Q: What does DFT (r2SCAN) give for Co6NiPt in Fm-3m, cubic?
A: The compression modulus is 207 GPa.

Q: What does r2SCAN+rVV10 give for SnSb2Te in R-3m, rhombohedral?
A: The compression modulus is 31 GPa.

Q: What does DFT (r2SCAN) give for CaCuSeF in P4/nmm, tetragonal?
A: The compression modulus is 74 GPa.

Task: estimate the DFT (r2SCAN) result for Co2SbTe in P-6m2, hexagonal.
Answer: compression modulus 87 GPa

Q: What does DFT (r2SCAN) give for Zr2MoN3 in Cmcm, orthorhombic?
A: The compression modulus is 289 GPa.

Q: What does DFT (r2SCAN) give for MgAlNbWN4 in Pbcm, orthorhombic?
A: The compression modulus is 293 GPa.

Q: What does DFT (r2SCAN) give for Rh3Te8 in P2_12_12, orthorhombic?
A: The compression modulus is 66 GPa.

Q: What does DFT (r2SCAN) give for Li2B3O4N in Cmc2_1, orthorhombic?
A: The compression modulus is 189 GPa.

Q: What does r2SCAN+U give for Co2O3 in R-3c?
A: The compression modulus is 276 GPa.

Q: What does r2SCAN+U give for VO2 in P4/mnc?
A: The compression modulus is 165 GPa.
Experiment gives VO2 (monoclinic M1, P21/c) a bulk modulus of 213 GPa (300 K, high-pressure powder XRD).

Task: estimate the r2SCAN+rVV10 result for NbNSe in Pmmn, orthorhombic.
Answer: compression modulus 53 GPa

Q: What does DFT (r2SCAN) give for chalcopyrite ZnGeSb2?
A: The compression modulus is 53 GPa.

Q: What does DFT (r2SCAN) give for Ni6AlSi in P4/mmm, tetragonal?
A: The compression modulus is 220 GPa.

Q: What does DFT (r2SCAN) give for K8SrCdW4ReO20(AsO4) in P1, triclinic?
A: The compression modulus is 28 GPa.

Task: estimate the DFT (r2SCAN) result for TiFeCoSn in F-43m.
Answer: compression modulus 152 GPa

Q: What does DFT (PBEsol) give for Sr7Ni2Pd15 in P-3m1, trigonal?
A: The compression modulus is 103 GPa.

Q: What does DFT (r2SCAN) give for Fe6Sn in R-3m?
A: The compression modulus is 153 GPa.

Q: What does r2SCAN+rVV10 give for K2Hg3Sn2 in R-3m, rhombohedral?
A: The compression modulus is 13 GPa.

Q: What does DFT (r2SCAN) give for CrRu3Si4 in R3, rhombohedral?
A: The compression modulus is 219 GPa.

Q: What does DFT (r2SCAN) give for TaW7 in P4/mmm, tetragonal?
A: The compression modulus is 305 GPa.

Q: What does DFT (PBEsol) give for Nb5Co3 in Im-3m, cubic?
A: The compression modulus is 200 GPa.

Task: estimate the DFT (r2SCAN) result for CaY2O4 in Fd-3m.
Answer: compression modulus 120 GPa

Task: estimate the DFT (PBEsol) result for Y2Fe3RhGe4 in P-4m2, tetragonal.
Answer: compression modulus 143 GPa

Q: What does DFT (r2SCAN) give for CuMnTeS in P3m1, trigonal?
A: The compression modulus is 57 GPa.